Calculated properties

PBE0 predicts that FeTe2O5Br in P21/c has a magnetic moment of 0.0 μB/atom.
optB88-vdW predicts that KEuGeS4 in #4 (remark: the same as without the splitting, since it is a metal in optB88-vdW) has a highest phonon at Γ with LO-TO splitting of 387 cm⁻¹.
SCAN predicts that rock-salt TiN in #225 (remark: the same as its TO mode, since it is a metal in this method) has a LO phonon at Γ of 531 cm⁻¹.
revPBE gives chalcopyrite AgAlSe2 a volume of 26 Å³/atom. Experimentally, AgAlSe2 (I-42d) has a volume of 23.83 Å³/atom (diffraction).
PBE0 gives α-Ca a magnetic moment of 0.0 μB/atom.
r2SCAN gives PtAs2 in Pa-3 a formation energy of -0.6 eV/atom. Experiment gives it a formation enthalpy of -175.7 kJ/mol (powder, 298 K, torsion effusion decomposition pressures).
PBEsol, at 300 K with vibrations, on the crystal relaxed again in that gives LaAuSb2 in P4/nmm a volume of 26 Å³/atom. In experiments on it, the volume is 25.66 Å³/atom (diffraction).
BEEF-vdW gives ZrNiSn half-Heusler a volume of 20 Å³/atom. When it is measured, the volume is 19.04 Å³/atom (diffraction).
an optimally tuned hybrid with spin-orbit coupling gives BiO(IO3) in #29 (geometry: r2SCAN-rVV10) a calculated least direct gap of 3.94 eV.
r2SCAN gives cubic double perovskite Sr2AlNbO6 a volume of 12 Å³/atom.
vdW-DF2 gives YbP in Fm-3m an elastic constant C33 of 137 GPa, an elastic constant C44 of 24.9 GPa and an elastic constant C66 of 24.9 GPa. As measured, it has a C44 of 62 GPa (NaCl structure, single crystal, Brillouin scattering).
revPBE gives 1T-TiS2 (remark: it relaxed far from the starting structure) a lattice constant a of 3.448 Å and a lattice constant c of 8.497 Å. Experimentally, it has a = 3.408, c = 5.699 Å (hexagonal layered, powder).
RPBE gives Y5Si3 in #193 a volume of 25 Å³/atom.
revTPSS predicts that TlHgCl3 in #62 has a calculated band gap of 2.9 eV. In experiments on it, the band gap is 2.74 eV (single crystal, 292 K, optical absorption edge).
RPA predicts that hcp Tc in P63/mmc (on the r2SCAN structure) has a bulk modulus of 310 GPa. In experiments on Tc (P63/mmc), the bulk modulus is 288 GPa (X-ray diffraction in a diamond anvil cell to 67 GPa).
revTPSS gives L21 Pd2HfIn a lattice constant a of 6.499 Å. When it is measured, a = 6.53 Å (L2_1 Heusler, polycrystal, powder XRD).
rVV10 predicts that CsCl-type CsI in Pm-3m has an elastic constant C33 of 27.3 GPa, an elastic constant C44 of 8.7 GPa and an elastic constant C66 of 8.7 GPa. Experiment gives it a C44 of 6.31 GPa (cubic, single crystal, 298 K).
PBE+D3 gives C15 NdPt2 a formation energy of -1.0 eV/atom. In the lab, NdPt2 (Fd-3m) shows a formation enthalpy of -293.8 kJ/mol (powder, direct synthesis calorimetry).
HSE06 gives Mn2ZnAs2 in #164 (geometry optimized with r2SCAN) a calculated least direct gap of 1.25 eV.
BLYP predicts that MnB4 in #14 has a lattice constant a of 5.535 Å, a lattice constant b of 5.359 Å, a lattice constant c of 5.562 Å and a cell angle β of 115.20 degrees. When it is measured, a = 5.896, b = 5.367, c = 5.503 Å (monoclinic, P2_1/c setting, powder XRD, on the paper's own axes).
HSEsol predicts that KF in Fm-3m has a volume of 18 Å³/atom. In the lab, it shows a volume of 19.11 Å³/atom (diffraction).
rVV10 gives perovskite HoCoO3 a formation energy of -2.5 eV/atom.
HSE06 gives Cs2Cd3Te4 in #72 a calculated band gap of 2.4 eV. Measurements on it find a band gap of 2.45 eV (direct).
r2SCANh predicts that MnGeP2 chalcopyrite has a calculated least direct gap of 2.26 eV.
r2SCAN0 predicts that K2Cd(CN)4 in Fd-3m has a bulk modulus of 17 GPa.
HSE06+D3 gives Cs2MgGe3Se8 in #19 a lattice constant a of 7.584 Å, a lattice constant b of 12.300 Å and a lattice constant c of 17.584 Å. As measured, it has a = 7.663, b = 12.724, c = 17.772 Å (293 K, diffraction, on the paper's own axes).
RPBE gives neighborite (NaMgF3) a bulk modulus of 60 GPa. In the lab, it shows a bulk modulus of 75.7 GPa (orthorhombic perovskite, 298 K, adiabatic, isotropic average).
B3LYP gives scheelite-type BaWO4 in #88 a highest phonon at Γ with LO-TO splitting of 937 cm⁻¹.
DD-RSH-CAM gives NdVO4 in #141 (geometry optimized with r2SCAN) (remark: 4f levels left out) a calculated band gap of 6.2 eV. As measured, NdVO4 (I41/amd) has a band gap of 3.72 eV (zircon, single crystal, optical absorption).
r2SCAN0 predicts that body-centered cubic V has a spin moment of V of 0.89 μB.
AM05 predicts that B2 CoAl has a spin moment of Co of 0.00 μB.
HSE06 predicts that rock-salt SrS (geometry: r2SCAN-rVV10) (remark: on the structure from r²SCAN+rVV10, of the electrons alone, at long wavelengths) has a refractive index of 2.05 and a birefringence of 0.000. In experiments on it, the refractive index is 2.107 (B1, at 589 nm).